Resistivity at 300 K, by material and method

### NbGe2 (P6222)
| source | value | notes |
|---|---|---|
| DFT (r2SCAN) | 57 μΩ cm | calculated |
| lab | 118 μΩ cm | 298 K |
| lab | 67 μΩ cm | hexagonal |

### fcc Cu
| source | value | notes |
|---|---|---|
| DFT (r2SCAN) | 1.7 μΩ cm | calculated |
| phonons alone in r2SCAN, at 300 K | 1.69 μΩ cm | calculated |
| DFT (PBEsol) | 1.664 μΩ cm | calculated |
| lab | 1.67 μΩ cm | fcc, 293 K |

### Hf3Ge2 (P4/mbm)
| source | value | notes |
|---|---|---|
| PBEsol + SOC | 41 μΩ cm | calculated |
| DFT (r2SCAN) | 45 μΩ cm | calculated |
| lab | 110 μΩ cm | polycrystal, 293 K, four-probe |

### V2GeC (P63/mmc)
| source | value | notes |
|---|---|---|
| phonons alone in r2SCAN, at 300 K | 28.96 μΩ cm | calculated |
| DFT (r2SCAN) | 29.32 μΩ cm | calculated |
| DFT (PBEsol) | 22.7 μΩ cm | calculated |
| lab | 21 μΩ cm | 295 K |
| lab | 36 μΩ cm | 300 K |

### LaPtSi (I41md)
| source | value | notes |
|---|---|---|
| DFT (r2SCAN) | 117.8 μΩ cm | calculated |
| lab | 230 μΩ cm | polycrystal, 300 K, four-probe a.c. bridge |

### B2 AuZn
| source | value | notes |
|---|---|---|
| DFT (r2SCAN) | 10 μΩ cm | calculated |
| lab | 7.9 μΩ cm | 298 K |

### hexagonal close-packed Zn
| source | value | notes |
|---|---|---|
| DFT (PBEsol) | 5.389 μΩ cm | calculated |
| DFT (r2SCAN) | 6.089 μΩ cm | calculated |
| lab | 6 μΩ cm | hexagonal, 298 K |

### Sc5Si3 (P63/mcm)
| source | value | notes |
|---|---|---|
| DFT (r2SCAN) | 93 μΩ cm | calculated |
| phonons alone in r2SCAN, at 300 K | 94.84 μΩ cm | calculated |
| lab | 143 μΩ cm | 293 K |